Calculated properties

crystal & space group & case & theory & result & experiment \\
\hline
C40 CrSi2 & No. 180 & +1% uniaxial strain parallel to [0001] & GGA-PBEsol & volume 11.7 Å³ per atom & unstrained CrSi2 (P6422): volume = 12.02 Å³/atom (diffraction) \\
tetragonal Bi1 O4 V1 & No. 115 & - & GGA-PBE & density of states within about 0.2 eV of the Fermi level 0.308 states/eV per atom & - \\
ScSbSeTe2 & Cm & - & PET-MAD-S 1.6+D3(BJ) (machine-learned potential) & bulk modulus 34 GPa & - \\
rhombohedral Cd5 S1 Se2 Te2 & No. 160 & -4.5% (0001) biaxial strain & GGA-PBE & lattice constant a 4.265 Å; lattice constant c 56.83 Å; density 5.605 g/cm³; mean distance to the nearest neighbour 2.651 Å; shortest distance from Se to its first shell of neighbours 2.650 Å; longest distance from Se to its first shell of neighbours 2.669 Å & - \\